compound; space group; case; method; formation energy per atom [eV per atom]; experiment
calcium iron phosphide (Ca2Fe12P7); P-6; -; r²SCAN; -0.48; -
LuYHg2 intermetallic; Fm-3m; -; r²SCAN; -0.55; -
ordered K0.2Na0.8Cl; R-3m; -; r²SCAN; -2.11; -
calcium zirconium sulfide (Ca2Zr3S8); R-3m; -; GGA-PBEsol; -1.76; -
BaCaPt intermetallic; I4/mmm; -; GGA-PBE; -0.64; -
monoclinic gallium telluride; -; -; HSE06+D3; -0.40; formation enthalpy -78.8 kJ/mol (298 K, calorimetry)
lithium barium arsenide (Li4Ba3As4); Immm; -; r2SCAN+rVV10; -1.13; -
Cs1 O3 Sb1; R-3; -; vdW-DF3-opt2; -1.67; -
SmPd2Au3; Imm2; -; DFT-LDA; -0.62; -
ThCr2Si2-type KNi2Se2; -; -; GGA-PBE; -0.52; -
HgMoO4; C2/c; -; r2SCAN+D4; -1.61; -
Hf1 I2 O4 Sc2; P-3m1; -; r2SCAN+D4; -3.08; -
cobalt platinum antimonide (CoPt3Sb8); R-3; -; r²SCAN; -0.39; -
B8 H1 Ir2 Sc2; Pm; without spin polarization; r²SCAN; -0.46; -
KI; Cmcm; -; r2SCAN+rVV10; -1.66; KI (Fm-3m): formation enthalpy -327.9 kJ/mol (compiled standard enthalpy)
Zr5Pt3; P63/mcm; -; r²SCAN; -0.90; -
silver tin fluoride (AgSnF7); P-1; -; rev-vdW-DF2; -1.80; -
Pb2CdF6; Immm; -; r²SCAN; -2.52; -
Cs2Pd3Bi intermetallic; R-3m; -; r²SCAN; -0.07; -
thallium nickel sulfide (TlNi2S2); I4/mmm; -; GGA-PBE; -0.33; -
LiZn2InO4; I-4; -; r2SCAN+rVV10; -1.77; -
hafnium tin oxide (HfSnO4); Pmmm; -; r2SCAN+rVV10; -2.88; -
As2 F13 Si1 Y1; P1; -; r²SCAN; -3.05; -
mercury tin fluoride (HgSnF6); R-3; -; rev-vdW-DF2; -2.13; -